Simulation summary

When Mn3Co (P-6m2) is calculated with PBEsol+DMFT, the computed band gap is 0.00 eV.
We ran HSE03 on ZnCN2 (R-3m, #166) and found that its computed band gap is 3.17 eV. Experimentally, ZnCN2 (I-42d) has a band gap of 4.32 eV (indirect gap).
We ran DFT-LDA on an ultrathin sheet of PbZnSeTe (bilayer, one layer rotated by 180°, Se directly above Te) and found that its computed band gap is 0.97 eV.
We ran PBEsol+SOC on Mn2VSi (F-43m, #216) (remark: doubtful) and found that its computed band gap is 0.00 eV.
When Ba2AgIrS4 (Amm2, #38) ((2,2) superlattice) is calculated with HSE06 hybrid DFT, the computed band gap is 0.00 eV.
We ran TASK on Al2NbVO8 (F-43m, #216) ((1,1) superlattice) and found that its computed band gap is 3.55 eV.
When NbN (P-62m, #189) is calculated with HSE06 hybrid DFT, the computed band gap is 0.00 eV. As measured, NbN (phase not stated) has a band gap of 0 eV (a metal, no gap).
We ran r2SCAN meta-GGA on Ba2ScBiN6 (P4/mmm, #123) ((1,1) superlattice) and found that its computed band gap is 0.00 eV.
When a sheet of InGaSSe2 is calculated with DFT-LDA, the computed band gap is 0.46 eV.
When Zn4TeSSe2 (P2221, #17) ((2,2) superlattice) is calculated with evGW@r²SCAN (remark: doubtful: differences from other cells or methods may come from unequal k-meshes, smearings or other settings), the computed band gap is 2.53 eV.
We ran HSE06 hybrid DFT on In2Ga2PN2Sb (P-4) (2 + 2 superlattice) and found that its computed band gap is 0.44 eV.
We ran DFT (PBEsol) on Sr2Ca2NiCo3 (Pm, #6) ((2,2) superlattice) and found that its computed band gap is 0.00 eV.